Calculations on NbPt₃ (Pm3̄m) (uniaxial strain ∥ [001]: -0.75%) with GGA-PBEsol yield a density of states N(E) averaged over approximately EF ± 0.2 eV of 1.337 states/eV per atom, an average electron speed at the Fermi level of 2.554 10⁵ m/s, a strain energy of 0.579 meV/atom and a tension-positive uniaxial stress of -1.613 GPa.

Calculations on Ti7Cu (I4/mmm) with GGA-PBEsol yield a density of states N(E) averaged over approximately EF ± 0.2 eV of 1.327 states/eV per atom.

With PBEsol+U, we obtain for Ca3CuN2O (P4/mmm) a density of states N(E) averaged over approximately EF ± 0.2 eV of 0.513 states/eV per atom.

With LAK, we obtain for WC-type NbN (P-6m2) a density of states N(E) averaged over approximately EF ± 0.2 eV of 0.061 states/eV per atom.

With r²SCAN, we obtain for V2TiSi2C5 (P3m1) (+1% biaxial strain in the (0001) plane) (remark: doubtful: the average over energy may be far from the value at the Fermi level itself, and can even change the other way) a density of states N(E) averaged over approximately EF ± 0.2 eV of 0.414 states/eV per atom.

Calculations on AgPt₅ (P4/mmm) (-0.8% biaxial strain parallel to (100)) with WC yield a density of states N(E) averaged over approximately EF ± 0.2 eV of 1.443 states/eV per atom.

Calculations on MgTaCo4Ga2 (P4/mmm) (+2.25% uniaxial strain along [110]) with optB88-vdW yield a density of states N(E) averaged over approximately EF ± 0.2 eV of 0.656 states/eV per atom, a near-EF spin polarization of 27.68 % and a maximum spin magnetic moment on a single atom of 0.257 μB.

Calculations on GeInSrZn₂ (I4mm) (lattice parameters set to SrMg₂InGe values) with WC yield a density of states N(E) averaged over approximately EF ± 0.2 eV of 0.231 states/eV per atom.

Calculations on Pd2In3 (P-3m1) (+2.4% biaxial strain in the (0001) plane, other dimensions held) with rSCAN yield a density of states N(E) averaged over approximately EF ± 0.2 eV of 0.298 states/eV per atom.

Calculations on AgFLaSb (P4/nmm) (uniaxial strain ∥ [001]: -2%) with GGA-PBEsol yield a density of states N(E) averaged over approximately EF ± 0.2 eV of 0.035 states/eV per atom, a strain energy of 1.184 meV/atom and a tension-positive uniaxial stress of -0.818 GPa.

With r²SCAN, we obtain for AgAuPd₂Sn₄ (P3̄m1) (uniaxial strain ∥ [0001]: +0.5%) a density of states N(E) averaged over approximately EF ± 0.2 eV of 0.351 states/eV per atom, a strain energy of 0.058 meV/atom and a tension-positive uniaxial stress of 0.411 GPa.

With DFT-LDA, we obtain for NbRe₂S₂Se₄ (P3m1) a density of states N(E) averaged over approximately EF ± 0.2 eV of 0.854 states/eV per atom.

Calculations on Fe₃Si (triiron silicide) (Fm3̄m) with HSEsol yield a density of states N(E) averaged over approximately EF ± 0.2 eV of 0.625 states/eV per atom, a near-EF spin polarization of -62.13 % and a maximum spin magnetic moment on a single atom of 2.879 μB. Experimentally, it has an ordered moment of 1.35 μB (DO3 ordered, for Fe, polarized neutron diffraction).

Calculations on BiNb₂Ni (P2₁/m) (-0.5% biaxial strain parallel to (010)) with AM05 yield a density of states N(E) averaged over approximately EF ± 0.2 eV of 0.852 states/eV per atom.

With AM05, we obtain for Cu₄PdSr (P6̄m2) ((0001) plane strained biaxially by +1.5%, remaining dimensions unchanged) (remark: doubtful: the k-mesh, or the interpolation on it, may be too coarse) a density of states N(E) averaged over approximately EF ± 0.2 eV of 0.309 states/eV per atom.

Calculations on NiPdSi₂ (P4mm) with r²SCAN yield a density of states N(E) averaged over approximately EF ± 0.2 eV of 0.267 states/eV per atom and an average electron speed at the Fermi level of 6.509 10⁵ m/s.

Calculations on AsTeU (P4/nmm) with r²SCAN yield a density of states N(E) averaged over approximately EF ± 0.2 eV of 1.006 states/eV per atom, a near-EF spin polarization of 84.06 % and a maximum spin magnetic moment on a single atom of 2.414 μB. Measurements on AsTeU (I4/mmm) find an ordered moment of 1.29 μB (for U, neutron diffraction).

With DFT-LDA, we obtain for CoTaW₂ (Fm3̄m) (remark: not the ground state) a density of states N(E) averaged over approximately EF ± 0.2 eV of 1.089 states/eV per atom, an average electron speed at the Fermi level of 2.693 10⁵ m/s, a near-EF spin polarization of -3.95 % and a maximum spin magnetic moment on a single atom of 0.976 μB.

With r²SCAN+D3(BJ)-ATM, we obtain for Pd4Cu3Sn2 (C2/m) a density of states N(E) averaged over approximately EF ± 0.2 eV of 0.266 states/eV per atom.

Calculations on Ag₂Ni (P3̄m1) with SOGGA11 yield a density of states N(E) averaged over approximately EF ± 0.2 eV of 0.821 states/eV per atom, an average electron speed at the Fermi level of 3.822 10⁵ m/s, an isotropic shear modulus μ (Hill approximation) of 35.08 GPa, a Young's modulus (Voigt–Reuss–Hill average) of 94.34 GPa, an elastic constant C11 of 167.1 GPa and an elastic constant C12 of 79.55 GPa.

With HSE, we obtain for HfW3N2 (P4mm) a density of states N(E) averaged over approximately EF ± 0.2 eV of 0.239 states/eV per atom, an isotropic shear modulus μ (Hill approximation) of 179.3 GPa, a Young's modulus (Voigt–Reuss–Hill average) of 455.0 GPa, an elastic constant C11 of 572.2 GPa, an elastic constant C12 of 238.0 GPa and an elastic constant C13 of 191.2 GPa.

With r²SCAN, we obtain for Pt7In3 (C2/m) (at 5 GPa) a density of states N(E) averaged over approximately EF ± 0.2 eV of 0.509 states/eV per atom.

With HSE, we obtain for Ni₄Pt (I4/mmm) a density of states N(E) averaged over approximately EF ± 0.2 eV of 0.368 states/eV per atom, a near-EF spin polarization of -41.91 % and a maximum spin magnetic moment on a single atom of 1.102 μB.

Calculations on Nb (niobium) (Im3̄m) (under uniaxial strain of -3% in the [001] direction, other dimensions fixed) with PBEsol+SOC yield a density of states N(E) averaged over approximately EF ± 0.2 eV of 1.497 states/eV per atom, an average electron speed at the Fermi level of 5.612 10⁵ m/s, a strain energy of 13.85 meV/atom and a tension-positive uniaxial stress of -8.456 GPa.

Calculations on Pt₅W (P6̄2m) with SCAN yield a density of states N(E) averaged over approximately EF ± 0.2 eV of 1.041 states/eV per atom.

With r²SCAN, we obtain for GaIn₂La₃ (P3̄m1) (+0.8% biaxial strain parallel to (112̄0)) a density of states N(E) averaged over approximately EF ± 0.2 eV of 0.466 states/eV per atom, a strain energy of 1.288 meV/atom and a ⟨σ∥⟩ (tension positive) of 0.843 GPa.

With GGA-PBEsol, we obtain for CoSb₂W (P6₃/mmc) (remark: doubtful) a density of states N(E) averaged over approximately EF ± 0.2 eV of 0.511 states/eV per atom.

With r²SCAN, we obtain for Al₂N₄TaZr (P2/m) a density of states N(E) averaged over approximately EF ± 0.2 eV of 0.245 states/eV per atom.

With GGA-PBEsol, we obtain for TaTiMo5Pd (Immm) a density of states N(E) averaged over approximately EF ± 0.2 eV of 0.962 states/eV per atom.

Calculations on PbTa₅ (Cmmm) with rev-vdW-DF2 yield a density of states N(E) averaged over approximately EF ± 0.2 eV of 0.729 states/eV per atom.

With BLYP, we obtain for CoGa₄IrSc₂ (Amm2) (+1% biaxial strain parallel to (001)) a density of states N(E) averaged over approximately EF ± 0.2 eV of 0.688 states/eV per atom.

With DFT-LDA, we obtain for Hg₂Pb₃Se₅ (R3̄m) a density of states N(E) averaged over approximately EF ± 0.2 eV of 0.057 states/eV per atom.